Simulation summary

Formula, Symmetry, Case, expt., Method, Remark, Result
bertrandite (Be4Si2O7(OH)2), -, -, -, DFT (r2SCAN), -, cohesive energy per atom 5.87 eV atom⁻¹
ilmenite-type magnesium metasilicate, -, -, "MgSiO3 (enstatite, Pbca): band gap 8.8 eV (300 K, normal-incidence specular reflectance)", r2SCAN0, -, computed VBM–CBM gap 9.8 eV
scheelite calcium tungstate, -, on the r2SCAN+D4 structure, "refractive index 1.9263 (tetragonal, at 589 nm, 302 K), size of the birefringence 0.016 (scheelite, single crystal, at 589 nm)", DFT (r2SCAN), "of the electrons alone, at long wavelengths", n 1.90; birefringence 0.0109
BaPd(IO3)4, P1, -, -, AM05, -, lattice parameter along the a axis 5.955 angstrom; unit cell dimension b 7.412 angstrom; unit-cell edge length c 8.013 angstrom; lattice angle α 105.06 degrees; angle between the a and c axes 94.52 degrees; γ 113.17 degrees
orthorhombic rhodium germanide, -, -, "formation enthalpy -110 kJ/mol, or -0.59 eV per atom (by direct synthesis calorimetry)", DFT (r2SCAN), -, formation energy per atom -0.6 eV atom⁻¹
LiBaB9O15, R-3c, -, -, r2SCAN0, -, formation energy per atom -2.8 eV atom⁻¹
delafossite copper indium oxide, R-3m, -, -, r2SCAN+D3, -, formation energy per atom -1.3 eV atom⁻¹
2D layered perovskite cesium antimony iodide, -, -, volume 45.73 Å³/atom (diffraction), MS2, -, cell volume per atom 47 Å3/atom
CsMnBr3 (cesium manganese bromide), P63/mmc, -, -, BEEF-vdW, -, formation energy per atom -1.4 eV atom⁻¹
kosmochlor (NaCrSi2O6), -, -, "a = 9.567, b = 8.695, c = 5.263 Å (10 K, neutron powder diffraction, on the paper's own axes)", PBE+U, -, lattice parameter along the a axis 9.718 angstrom; unit cell dimension b 8.818 angstrom; unit-cell edge length c 5.342 angstrom; angle between the a and c axes 107.77 degrees
hcp Gd, P63/mmc, -, saturation moment per atom 7.55 μB (literature value for single crystal), PBE0, -, magnetic moment per atom 7.9 μB/atom
hcp Tc, P63/mmc, -, volume 14.30 Å³/atom (diffraction), HSEsol, -, cell volume per atom 14 Å3/atom